{"formula": "Ag3 O4 P1", "sg": "R3c", "xc": "DFT-r2SCAN", "optical dielectric constant": 4.18, "ionic dielectric constant ε_ion": 11.5, "refraction index": 2.05, "Δn": 0.009, "sub-bandgap reflectance": 0.118, "electronic contribution to the polarizability [Å³ per formula unit]": 13.4, "measured": "Ag3 O4 P1 (cubic, H2_1 type): refractive index = 1.975 (at 589 nm)"}
{"formula": "PrB2O4Cl", "sg": "P-1", "xc": "DFT-r2SCAN", "optical dielectric constant": 3.25, "ionic dielectric constant ε_ion": 6.07, "refraction index": 1.80, "Δn": 0.055, "sub-bandgap reflectance": 0.082, "electronic contribution to the polarizability [Å³ per formula unit]": 10.9}
{"formula": "Al1 N1 O1 Sr1", "sg": "Pca21", "xc": "DFT-HSE06", "optical dielectric constant": 3.71, "refraction index": 1.93, "Δn": 0.038, "sub-bandgap reflectance": 0.100, "electronic contribution to the polarizability [Å³ per formula unit]": 6.44}
{"formula": "Ga3 O7 V1", "sg": "R3m", "xc": "DFT-HSE06", "optical dielectric constant": 3.64, "refraction index": 1.91, "Δn": 0.008, "sub-bandgap reflectance": 0.098, "electronic contribution to the polarizability [Å³ per formula unit]": 14.6}
{"formula": "cubic perovskite KMnF3", "sg": "Pm-3m", "xc": "r²SCAN+U and HSE06", "optical dielectric constant": 2.16, "ionic dielectric constant ε_ion": 9.81, "refraction index": 1.47, "Δn": 0.000, "sub-bandgap reflectance": 0.036, "electronic contribution to the polarizability [Å³ per formula unit]": 4.91, "measured": "electronic permittivity = 2.1 (cubic, 300 K, infrared reflection), refractive index = 1.4464 (cubic, at 605 nm, 298 K)"}
{"formula": "Cs1 H1 O8 P2 Zn2", "sg": "Cmce", "xc": "DFT-HSE06", "optical dielectric constant": 2.45, "refraction index": 1.56, "Δn": 0.019, "sub-bandgap reflectance": 0.048, "electronic contribution to the polarizability [Å³ per formula unit]": 15.9}
{"formula": "orthorhombic LaTaO4", "xc": "DFT-r2SCAN", "optical dielectric constant": 4.69, "ionic dielectric constant ε_ion": 43.1, "refraction index": 2.17, "Δn": 0.066, "sub-bandgap reflectance": 0.136, "electronic contribution to the polarizability [Å³ per formula unit]": 10.8, "measured": "LaTaO4 (monoclinic P21/c): electronic permittivity = 4.63 (ceramic, 300 K, infrared reflectivity fit)"}
{"formula": "Bi2 Ge1 O5", "sg": "C2/c", "xc": "DFT-HSE06", "optical dielectric constant": 4.53, "refraction index": 2.13, "Δn": 0.057, "sub-bandgap reflectance": 0.130, "electronic contribution to the polarizability [Å³ per formula unit]": 16.3}
{"formula": "LiTiO(PO4)", "sg": "Pnma", "xc": "DFT-HSE06", "optical dielectric constant": 3.36, "refraction index": 1.83, "Δn": 0.151, "sub-bandgap reflectance": 0.086, "electronic contribution to the polarizability [Å³ per formula unit]": 8.96}
{"formula": "rorisite (CaClF)", "sg": "P4/nmm", "xc": "DFT-r2SCAN", "optical dielectric constant": 2.89, "ionic dielectric constant ε_ion": 6.89, "refraction index": 1.70, "Δn": 0.029, "sub-bandgap reflectance": 0.067, "electronic contribution to the polarizability [Å³ per formula unit]": 4.74, "measured": "refractive index = 1.635 (at 589 nm, along c)"}
{"formula": "Cs1 Lu1 S2", "sg": "P63/mmc", "xc": "DFT-HSE06", "optical dielectric constant": 4.60, "refraction index": 2.15, "Δn": 0.091, "sub-bandgap reflectance": 0.133, "electronic contribution to the polarizability [Å³ per formula unit]": 14.2}
{"formula": "S4 Sn1 Sr3", "sg": "I4/mmm", "xc": "DFT-HSE06", "optical dielectric constant": 7.05, "refraction index": 2.66, "Δn": 0.448, "sub-bandgap reflectance": 0.205, "electronic contribution to the polarizability [Å³ per formula unit]": 33.9}
{"formula": "Al1 Co1 O3", "sg": "R-3", "xc": "r²SCAN+U", "optical dielectric constant": 5.03, "ionic dielectric constant ε_ion": 4.79, "refraction index": 2.24, "Δn": 0.038, "sub-bandgap reflectance": 0.147, "electronic contribution to the polarizability [Å³ per formula unit]": 5.84}
{"formula": "Cu1 F6 Ru1", "sg": "P-1", "xc": "DFT-HSE06", "optical dielectric constant": 2.84, "refraction index": 1.68, "Δn": 0.064, "sub-bandgap reflectance": 0.065, "electronic contribution to the polarizability [Å³ per formula unit]": 8.97}
{"formula": "Ca2 Mg1 N1 P1", "sg": "P4/mmm", "xc": "DFT-HSE06", "optical dielectric constant": 8.35, "refraction index": 2.89, "Δn": 0.377, "sub-bandgap reflectance": 0.236, "electronic contribution to the polarizability [Å³ per formula unit]": 15.8}
{"formula": "Ho1 O4 V1", "sg": "I41/amd", "xc": "DFT-r2SCAN", "optical dielectric constant": 4.00, "ionic dielectric constant ε_ion": 7.05, "refraction index": 2.00, "Δn": 0.190, "sub-bandgap reflectance": 0.111, "electronic contribution to the polarizability [Å³ per formula unit]": 9.38}